VASP (PBEsol, Makov-Payne) predicts that a fourfold-coordinated vacancy adjacent to one La dopant in polar HfO2 at Δμ(O) = −4.15 eV has a first-electron thermal trap depth below the CBM of 1.50 eV and a lattice relaxation energy for the first electron of 1.15 eV.

r2SCAN+rVV10 gives NiPo (space group P63/mmc) an average volume per atom of 19.9 A^3/atom.

DFT (PBEsol) predicts that Ag10PdSb (space group C2/m) has a crystallographic density Dx of 10.59 g/cm^3 and an electronic DOS g(EF) of 0.31 per eV per atom.

PBEsol rigid separation gives the TiN-gated HfO2/SiO2 stack (t_HfO2 = 2.9 nm, t_SiO2 = 0.4 nm, Al ×1 and Y ×1 in cap plane, Pt ×1 and Ru ×1 in contact plane) a work of separation per unit area of 7.25 J m⁻².

DFT (r2SCAN) predicts that InCu2Th2 (space group P4/mbm) has an average volume per atom of 22.7 A^3/atom.

RPBE predicts that a PtYP(10-11) slab (space group P-6m2) has a ΔE_C (RPBE) of 2.68 eV, a RPBE adsorption energy of CH3 of 0.36 eV and a ΔE_C* − ΔE_CH3* from RPBE of 2.32 eV.

DFT (r2SCAN) gives Al2ScYO6 (space group Pmc21) an average volume per atom of 9.8 A^3/atom.

DFT-LDA gives rhodium vanadate (space group Pnma) an average volume per atom of 11.6 A^3/atom.

Our DFT code (PBEsol) predicts that SiO2: α-quartz with 2 C, 1 N and 1 H added, and 2 Si removed, structure 61edd9 has an energy change from the start of -0.32 eV.

DFT (r2SCAN) gives InLu3S6 (space group R3) a crystallographic density Dx of 5.91 g/cm^3, a formation energy with respect to competing phases of 36 meV/atom and a cohesion energy of 5.21 eV/atom.

DFT (r2SCAN) predicts that Gd2PtAl6Ge4 (space group R-3m) has an average volume per atom of 20.1 A^3/atom.

Our DFT code (r2SCAN) predicts that beryllium-doped GaAs with a dopant concentration of 10^20 cm⁻³, grown at 900 °C and anion share 0.7 (remark: in holes, at the solubility limit) has a doping limit in cm⁻³ (log10) of 20.64.

RPBE predicts that Pt3Sn on Pt(111) with an interlayer of Re (T = 150 °C, strain = −2%) has a d-band center of -2.91 eV, a minimum exchange energy with the second layer of 1.25 eV and a CO adsorption energy E_ads of -0.532 eV.

DFT (r2SCAN) gives Si: the Si(001) surface with 3 Ge added, structure 611358 an energy change from the start of 0.08 eV.

Experimentally, LiTiO(PO4) (Pnma) has a volume of 10.67 Å³/atom (diffraction). DFT (r2SCAN) predicts that lithium titanyl phosphate (space group P21/c) has an average volume per atom of 11.0 A^3/atom.

DFT (r2SCAN) predicts that a Pt3Ba6Ra2P3(21-31) slab (space group R3) has a surface energy per unit area of 0.49 J m⁻².